At the PBEsol level, NiW2 (space group Fm-3m) (on the lattice of NiCu2) shows an average nearest-neighbor distance of 2.335 Å and a mean distance between the tungsten site and the 4 closest atoms of 2.335 Å.
At the MACE-MPA-0 (machine-learned potential) level, monoclinic tungsten trioxide (space group P2$_1$/c) ((100)-plane biaxial strain: +2.4%) shows a strain-induced change in total energy of 10.05 meV/atom and a mean biaxial stress (tension positive) of 5.251 GPa.
At the PBE level, Ga$_6$PNAs$_3$Sb (space group Cm) ((010) biaxial strain, ε$_∥$ = +1%, ε$_⊥$ = 0) shows an average DOS within approximately ±0.4 eV of the Fermi level of 0.092 states/eV per atom, a strain-induced change in total energy of 2.215 meV/atom and a mean biaxial stress (tension positive) of 1.548 GPa.
According to PBE+U, V$_2$AgLi$_3$F$_{12}$ (space group P1) has an E$_f$ of -2.94 eV per atom.
At the PBEsol level, LiPdAl2 (space group Fm-3m) shows a density ρ of 4.989 g/cm^3, an average nearest-neighbor distance of 2.625 Å, an a-axis length of 6.062 Å and a mean distance between the aluminum site and the 8 closest atoms of 2.625 Å. Experiment gives it a = 6.046 Å (diffraction).
At the PBEsol level, Cs$_2$O$_6$IBr (space group Cm) shows a static ε$_r$ of 6.7.
At the RPBE+SOC level, Cd3ZnSe4 (space group Cm) shows a theoretical band gap of 0.79 eV.
At the LDA level, BeCd2MgSe4 (space group Pmm2) (remark: doubtful: it includes the strain energy of another functional's geometry) shows an E$_f$ of -0.74 eV per atom.
According to PBEsol, Al$_3$Cu (space group P6$_3$/mmc) has a density ρ of 4.058 g/cm^3, an average nearest-neighbor distance of 2.728 Å, an a-axis length of 5.508 Å, a c lattice constant of 4.501 Å and a mean distance between the aluminum site and the 12 closest atoms of 2.756 Å.
At the LDA level, TiTaGe2Si2 (space group F222) (+1.6% biaxial strain in the (001) plane) shows an average DOS within approximately ±0.2 eV of the Fermi level of 0.298 states/eV per atom, a strain-induced change in total energy of 7.225 meV/atom and a mean biaxial stress (tension positive) of 4.709 GPa.
At the PBEsol level, 2H-tungsten diselenide shows a hole effective mass (harmonic mean over directions) of 0.833 m_0. Experimentally, WSe2 (1H monolayer, P63/mmc) has a hole mass of 0.4 m_e (monolayer, doped, scanning SET compressibility).
At the rev-vdW-DF2 level, α-lead(II) oxide (space group P4/nmm) shows a bulk modulus B$_0$ of 28 GPa. Measurements on it find a bulk modulus of 23.1 GPa (powder, high-pressure X-ray diffraction).
At the LDA level, CrFePtPd (space group Pmm2) (+3.38% shear strain between [001] and [010]) (remark: doubtful: differences from other cells or methods may come from unequal k-meshes, smearings or other settings) shows a maximum spin magnetic moment on a single atom of 2.736 μB.
At the PBEsol level, NdAu2Ge2 (space group I4/mmm) (on the lattice of NdAu2Si2) shows an average nearest-neighbor distance of 2.600 Å and a mean distance between the germanium site and the 5 closest atoms of 2.499 Å.
According to MS2, CuAl2-type CrSb2 (space group I4/mcm) (spins alternating (001) planes) (remark: doubtful: it includes the strain energy of another functional's geometry) has an energy relative to the FM-initialized state of 144.4 meV per Cr atom.
According to PET-OMat-S (machine-learned potential), ordered Zn$_{0.5}$Cd$_{0.5}$Te (space group P-4m2) ((001) biaxial strain, ε$_∥$ = +3.6%, ε$_⊥$ = 0) has a lowest q = 0 optical phonon frequency ν$_{opt}$ (minus sign if imaginary) of 47.03 cm⁻¹.
According to PBE, MoSnSe$_4$ (space group P2/m) (in the unit cell of SnMoS$_4$) has an average DOS within approximately ±0.2 eV of the Fermi level of 0.553 states/eV per atom.
At the PBEsol level, a sheet of MoTe2 (+1% biaxial strain in its plane) shows a CBM depth below vacuum of 3.87 eV.
At the PET-MAD-S 1.6 (machine-learned potential) level, AlGa$_3$In$_2$Sb$_6$ (space group P3m1) shows a bulk modulus B$_0$ of 46 GPa.
According to PBE+U, CrRbOF$_3$ (space group Pbam) has a maximum spin magnetic moment on a single atom of 2.170 μB.
At the PET-OMat-S (machine-learned potential) level, TlNaH$_4$N$_2$ (space group Pm) (at a pressure of 3 GPa) shows a cell volume per atom of 11.2 Å³/atom.
According to rev-vdW-DF2, RePdS$_4$ (space group P2/m) has a mean distance between the palladium site and the 6 closest atoms of 2.430 Å.
According to PBE, Fe3Si (space group Pm-3n) (remark: doubtful: it includes the strain energy of another functional's geometry) has an E$_f$ of -0.26 eV per atom. As measured, Fe3Si (Fm-3m) has a formation enthalpy of -93.8 kJ/mol (298 K).
According to PBE, Pd$_3$Ti$_3$GeSi$_2$ (space group P-62m) ((0001)-plane biaxial strain: -1.2%) has a cell volume per atom of 15.2 Å³/atom.
According to GFN1-xTB (tight binding), Al4P2AsSb (space group Pmm2) (-3% biaxial strain in the (010) plane) has a strain-induced change in total energy of 16.17 meV/atom and a mean biaxial stress (tension positive) of -3.883 GPa.
According to PBE, In4GaAs2Sb3 (space group I-4m2) (remark: without LO-TO splitting) has a maximum zone-center phonon frequency (no LO-TO splitting) of 212 cm⁻¹.
At the PET-OMat-S (machine-learned potential) level, Ru$_3$NbZr$_2$Si$_3$ (space group Amm2) shows an E$_f$ of -0.84 eV per atom.
At the PBE level, TiZrBa$_2$Se$_6$ (space group Pmm2) (at a pressure of 3 GPa) shows a maximum first-shell Zr–neighbour separation r$_{max}$ of 2.643 Å and a relative volume variation of -4.854 %.
According to PBE, InAlAsSb (space group Pmm2) (on the lattice of InGaAsSb) has an isotropic shear modulus μ (Hill approximation) of 26.45 GPa and a Hill-averaged Young's modulus of 66.81 GPa.
According to PET-OMat-S (machine-learned potential), Hf$_2$Pb$_2$N$_3$F$_3$ (space group Pmmm) (at a pressure of 16 GPa) has a cell volume per atom of 13.6 Å³/atom.
According to PBE+D3(BJ), ordered WSe$_{1.25}$Te$_{0.75}$ (space group P3m1) (ε_[1-100] = -1%, uniaxial) has an avg. transverse strain ε$_T$ of 0.174 %.
At the PBE level, GaIn$_2$ScO$_6$ (space group R3) ((0001)-plane biaxial strain: -1.5%) shows an out-of-plane strain ε$_⊥$ for the (0001) orientation of 1.388 %.